Formula	Symmetry	Theory	Result	experimental value
BaPo2	I4/mcm	HSE	calculated E_g^dir 1.39 eV	-
NOCl2	P-1, triclinic	r²SCAN+D3	calculated E_g^dir 2.15 eV	-
NaCuZrS3	Cmcm, orthorhombic	HSE	calculated E_g^dir 1.50 eV; volumetric mass density 3.85 g/cc; formation energy ΔE_cp relative to the most competing phases -12 meV per atom	band gap = 1.4 eV (powder, diffuse reflectance)
SrCaS2	P4/mmm, tetragonal	HSE	calculated E_g^dir 3.44 eV; volumetric mass density 3.13 g/cc; formation energy ΔE_cp relative to the most competing phases 30 meV per atom	-